Calculated properties

Within DFT-PBE, LuCoMnSi<sub>2</sub>(100) surface in I-4m2 (7.7 Å film) is found to have a work function of 4.21 eV. Within DFT-PBEsol, the (010) surface of Nb4As3P in Cm (5.1 Å film) is found to have a work function of 4.51 eV. Lu<sub>2</sub>Al<sub>2</sub>GeSi(100) surface in Imm2 (5.9 Å film) was studied in RPBE+D3 (remark: doubtful: the cell's symmetry or starting geometry may have kept it from a lower structure), where its work function equals 3.86 eV. Within DFT-PBEsol, a (100)-oriented film of K<sub>2</sub>Au<sub>3</sub> (about 7 Å thick, with Ag for the outermost Au) is found to have a work function of 2.96 eV. Within DFT-PBEsol, the (001) surface of rock-salt TiC in Fm-3m (4.3 Å film) is found to have a work function of 3.90 eV. In experiments on it, the work function is 3.8 eV ((001) face, experiment quoted from Oshima et al.). rutile VO<sub>2</sub>(100) surface in P4<sub>2</sub>/mnm (9.2 Å film) was studied in vdW-DF-cx, where its work function equals 5.75 eV. As measured, VO2 (P21/c) has a work function of 4.81 eV. Within AM05, the (001) surface of SrPtSi in P213 (9.8 Å film) is found to have a work function of 2.85 eV. Within RPBE, the (110) surface of CsCl-type RuSi in Pm-3m (12.4 Å film) is found to have a work function of 4.78 eV. Within DFT-PBEsol, NbMoN<sub>2</sub>(11-20) surface in P-6m2 (7.2 Å film) is found to have a work function of 4.29 eV. CuAl2-type Ta<sub>2</sub>Ni(101) surface in I4/mcm (9.6 Å film) was studied in optB88-vdW, where its work function equals 4.01 eV. WPt(101) surface in P4/mmm (11.4 Å film) was studied in optB88-vdW, where its work function equals 5.47 eV. Within DFT-PBEsol, BaSi<sub>2</sub>(11-20) surface in P6/mmm (4.1 Å film) is found to have a work function of 3.34 eV.